PBE0 gives h-boron nitride a calculated bandgap energy of 5.56 eV. Experiment gives it a band gap of 6.5 eV (hexagonal, approximate). DFT (PBE) predicts that Nb<sub>6</sub>C<sub>5</sub> [C2/m] (lattice fixed to that of Mo<sub>6</sub>C<sub>5</sub>) has a density of states within about 0.4 eV of the Fermi energy of 0.325 states/eV per atom. DFT (PBE) predicts that scandium aluminate perovskite (under biaxial strain of -2.4% in the (001) plane) has a lattice parameter along the a axis of 5.137 angstrom, a b-axis lattice constant of 7.124 angstrom, a lattice parameter c of 5.057 angstrom, a calculated density of 4.304 g/cm3, an average nearest-neighbor distance of 1.933 angstrom and a d<sub>min</sub>(Al–first shell) of 1.893 angstrom. As measured, ScAlO3 (Pnma) has a = 5.231, b = 7.2, c = 4.936 Å (293 K, diffraction, on the paper's own axes). As measured, unstrained ScAlO3 (perovskite, Pnma) has a density of 4.28 g/cm³. GW (G0W0 from PBE) predicts that rhombohedral KNbO3 [R3m] (-2% uniaxial strain along [0001]) has a calculated smallest direct gap of 4.614 eV. DFT (PBEsol) gives Pb<sub>3</sub>ZrHf<sub>2</sub>O<sub>9</sub> [Cmmm] a cell volume per atom of 14.0 A^3/atom. DFT (PBE) gives Mo<sub>3</sub>Ag [Pm-3n] a bulk modulus K of 223 GPa. DFT (PBEsol) predicts that TiMoGe2Si2 [C2] (+1.2% biaxial strain in the (100) plane) has a lattice parameter along the a axis of 4.756 angstrom, a b-axis lattice constant of 8.472 angstrom, a lattice parameter c of 4.985 angstrom, a calculated density of 6.538 g/cm3, an average nearest-neighbor distance of 2.561 angstrom and a d<sub>min</sub>(Ti–first shell) of 2.585 angstrom. B3LYP predicts that Sn4S5Se3 [P3m1] (-1.5% biaxial strain in the (0001) plane) has a calculated smallest direct gap of 1.732 eV. In experiments on unstrained SnS1.25Se0.75 (alloy, P-3m1), the optical gap is 1.71 eV (300 K, piezoreflectance). rigid-ion Morse (force field) predicts that TiGeSi<sub>2</sub>O<sub>8</sub> [P3m1] (at p = 15 GPa) has a cell volume per atom of 17.5 A^3/atom. DFT (PBEsol) predicts that NiCoIrAl<sub>3</sub> [P4mm] has a density of states within about 0.2 eV of the Fermi energy of 0.395 states/eV per atom, a DOS spin polarization near E<sub>F</sub> of 19.40 % and a max. atomic spin moment m<sub>s</sub> of 0.475 Bohr magnetons. DFT-LDA predicts that Ga<sub>3</sub>NAs<sub>2</sub> [P3m1] (remark: doubtful: it includes the strain energy of another functional's geometry) has an enthalpy of formation of -0.18 eV per atom. DFT-LDA gives Ta2CrN3 [P-6m2] (at 4 GPa) (remark: doubtful) a cell volume per atom of 9.5 A^3/atom. DFT-LDA predicts that Sc<sub>4</sub>GeAlC<sub>2</sub> [P-6m2] (under uniaxial strain of -3% in the [0001] direction) has a density of states within about 0.2 eV of the Fermi energy of 0.486 states/eV per atom. DFT-LDA gives Cd4S2TeSe [P1] (remark: doubtful: it includes the strain energy of another functional's geometry) an enthalpy of formation of -0.52 eV per atom. PBE+SOC gives PrRu2Si2 [I4/mmm] a calculated bandgap energy of 0.00 eV. r²SCAN+rVV10 gives HgSnSeTe [P-6m2] an enthalpy of formation of -0.06 eV per atom. DFT (r2SCAN) predicts that CdHgZnTe3 [Imm2] has a calculated bandgap energy of 0.64 eV. SCAN gives B82 Ni<sub>2</sub>In (at p = 6 GPa) (remark: doubtful: the average over energy may be far from the value at the Fermi level itself, and can even change the other way) a density of states within about 0.2 eV of the Fermi energy of 0.624 states/eV per atom. rVV10 gives Hf<sub>3</sub>VS<sub>8</sub> [P-3m1] (under biaxial strain of -2% in the (0001) plane) a lattice parameter along the a axis of 3.526 angstrom, a lattice parameter c of 23.38 angstrom, a calculated density of 5.560 g/cm3, an average nearest-neighbor distance of 2.514 angstrom, a d<sub>min</sub>(Hf–first shell) of 2.539 angstrom and a largest Hf–ligand distance in the first coordination shell of 2.539 angstrom. DFT (PBEsol) predicts that PdNiGe [P4/nmm] (remark: doubtful: it includes the strain energy of another functional's geometry) has an enthalpy of formation of -0.49 eV per atom. PBE0@PBE gives WMoO<sub>6</sub> [P2<sub>1</sub>] (under uniaxial strain of -1.5% in the [010] direction) a calculated bandgap energy of 3.55 eV. hybrid DFT (HSE06) predicts that a two-dimensional structure of CdTiCl<sub>6</sub> (in-plane ε<sub>xx</sub> = ε<sub>yy</sub> = +0.8%) has an electron affinity (EA) of 5.38 eV. SevenNet-l3i5 (machine-learned potential) predicts that W2MoN3 [P-6m2] has a G<sub>H</sub> of 98.71 GPa, a polycrystalline Young's modulus (Hill) of 272.4 GPa, an elastic stiffness c11 of 521.1 GPa, an elastic stiffness c12 of 300.4 GPa, an elastic stiffness c13 of 282.6 GPa and an elastic stiffness c33 of 625.5 GPa. DFT (r2SCAN) gives Ga<sub>2</sub>PAs [Pmn2<sub>1</sub>] (under biaxial strain of +2% in the (001) plane) an E(ε) − E(0) of 7.021 meV per atom and an average in-plane stress (tensile positive) of 2.556 GPa. WC predicts that HZO (HfZrO<sub>4</sub>) [Cmmm] (under uniaxial strain of +3% in the [100] direction) has a cell volume per atom of 12.9 A^3/atom. DFT (PBEsol) predicts that CaBGeN [P4/nmm] has a calculated density of 4.143 g/cm3, an average nearest-neighbor distance of 1.855 angstrom, a lattice parameter along the a axis of 3.742 angstrom, a lattice parameter c of 7.873 angstrom and a mean bond length between the Ge site and its 8 nearest neighbours of 2.496 angstrom. DFT-LDA predicts that LiCo<sub>4</sub>Au<sub>2</sub>Cd [Pmmm] has a magnetization M of 0.75 Bohr magnetons per atom. DFT (r2SCAN) predicts that HfZr<sub>2</sub>SiO<sub>8</sub> [C2/m] has a cell volume per atom of 11.4 A^3/atom. SevenNet-l3i5 (machine-learned potential) predicts that FeIrMn<sub>2</sub> [Fm-3m] (under uniaxial strain of -1% in the [001] direction) has an E(ε) − E(0) of 0.672 meV per atom and a uniaxial normal stress (compression negative) of -1.667 GPa. DFT (PBE) gives Ba<sub>2</sub>ScTaO<sub>6</sub> [P4/mmm] an enthalpy of formation of -3.13 eV per atom. DFT (r2SCAN) gives InGaS2Te [Imm2] a m<sub>e</sub>* of 0.25 m0. DFT-LDA gives a two-dimensional structure of indium(I) iodide (InI) an electron affinity (EA) of 3.13 eV.